Crystal & Space group & System & Theory & V/N [Å3/atom] & observed \\
\hline
rhombohedral LiCo₂RhO₆ & R3 & - & r2SCAN meta-GGA & 9 & - \\
monoclinic Pd₂Sb & P2₁/m & non-spin-polarized & r2SCAN meta-GGA & 18 & - \\
monoclinic Cu₄FeS₁₂ & P2/m & - & DFT (PBE) & 17 & - \\
orthorhombic Pr₃Zn₁₁ & Immm & - & DFT (PBE) & 20 & - \\
monoclinic Tl₂Hg₃Se₃S & C2 & - & r2SCAN+rVV10 & 27 & - \\
MgGe5As2 & P-4m2 & - & rev-vdW-DF2 & 24 & - \\
tetragonal MnTe & P4/nmm & - & r2SCAN+rVV10 & 29 & MnTe (P63/mmc): volume 25.08 Å³/atom (diffraction) \\
MnFeF6 & C2 & - & r2SCAN+U & 13 & - \\
monoclinic Bi₂Te₃ & C2/m & - & DFT (PBE) & 36 & Bi2Te3 (R-3m): volume 33.95 Å³/atom (diffraction) \\
tetragonal Ag₂InGaS₄ & I4̄ & - & HSE06 hybrid DFT & 23 & - \\
Ta3CP & Cmcm & - & r2SCAN meta-GGA & 14 & - \\
tetragonal Zr₂SnSi₃O₁₂ & I4₁/amd & - & r2SCAN meta-GGA & 11 & - \\
orthorhombic Li₂MnN₂ & Ibam & - & r2SCAN meta-GGA & 10 & - \\
rhombohedral Y₂Co₃Ga & R3̄m & non-spin-polarized & r2SCAN meta-GGA & 16 & - \\
rhombohedral Ge₃B₄O₁₂ & R3 & - & DFT (PBE) & 30 & - \\
tetragonal MgMnNi₂Sb₂ & I4̄2d & - & r2SCAN meta-GGA & 18 & - \\
tetragonal SrLa₂Ti₂O₇ & I4/mmm & - & DFT (PBE) & 13 & - \\
monoclinic CdNiF₄ & P2₁/c & - & r2SCAN+U & 13 & - \\
tetragonal Na₇NbSiS₈ & P4̄ & - & r2SCAN meta-GGA & 23 & - \\
monoclinic AgNi₃Cl₈ & P2/m & - & r2SCAN+U & 22 & - \\
Na2WTcO6 & P21/c & - & r2SCAN meta-GGA & 11 & - \\
cubic Cs₂AgSbBr₆ & - & - & r2SCAN meta-GGA & 36 & - \\
rhombohedral Zr₂FeOs₃ & R3̄m & - & DFT (PBE) & 16 & - \\
monoclinic AgF₂ & C2 & - & r2SCAN meta-GGA & 14 & AgF2 (Pbca): volume 13.80 Å³/atom (diffraction) \\